Calculated properties

Compound  Symmetry  Case  Method  Result  lab value
HfZrCoNi  Amm2  -  r2SCAN-L  enthalpy of formation -0.41 eV atom⁻¹  -
orthorhombic NiGe  Pnma  +1.6% biaxial strain in the (010) plane  AM05  cell volume per atom 13.2 Å³/atom  unstrained NiGe (Pnma): volume = 13.40 Å³/atom (diffraction)